Simulation summary

* MnRh2Cd4 (P4/mmm): vdW-DF2 net magnetic moment μ 0.0 μB/atom
* trinickel tetraselenide (Ni3Se4) (R-3m, rhombohedral), in the Pt3Se4 lattice: vdW-DF-cx D(E) averaged from about 0.2 eV below to about 0.2 eV above E_F 0.579 states/eV per atom
* CdMnS2 (Cm), -1% biaxial strain in the (100) plane: SCAN electron effective mass m* 0.27 m₀
* MnRu2PtNi4 (P4/mmm, tetragonal), in the MnCo2PtNi4 lattice: PBEsol+DMFT max. long-lived d moment (PM state) 1.851 μB, largest instantaneous d-shell moment m_inst 2.681 μB, mass enhancement m*/m 2.024
* Lu3AlO (Pm-3m, cubic): MACE-MPA-0 (machine-learned potential) minimum optical phonon frequency ω_min at the Γ point (imaginary modes negative) 67.30 cm⁻¹
* orthorhombic perovskite magnesium titanium trioxide: r²SCAN bulk modulus B_0 201 GPa; vs experiment: MgTiO3 (R-3): bulk modulus 161 GPa (single crystal, high-pressure single-crystal X-ray diffraction)
* LiSc2BiO6 (R3, rhombohedral), -0.75% (0001) biaxial strain: HISS (remark: doubtful) electron effective mass m* 0.83 m₀
* ErPtO2 (R-3m): SevenNet-0 (machine-learned potential) atomic volume 16 A^3/atom
* Ir2Rh4Al3Ga3 (Pmmm, orthorhombic), [100] axis strained uniaxially by +2.4%: HSE06 calculated band gap 0.0 eV
* oxammite (C2H10N2O5), under an applied pressure of 2 GPa: PET-MAD-S 1.6+D3(BJ) (machine-learned potential) atomic volume 7 A^3/atom; vs experiment: C2H10N2O5 (P21212) at ambient pressure: volume 8.30 Å³/atom (diffraction)
* CoRhH6 (R-3, rhombohedral): HSE06 calculated band gap 0.9 eV
* Ir4Mg3Si (I4/mmm, tetragonal): r²SCAN calculated density 12.91 g/cc, mean NN distance 2.600 angstrom, lattice constant a 4.269 angstrom, cell length c 12.28 angstrom, average Mg-site bond length (first coordination sphere) 2.777 angstrom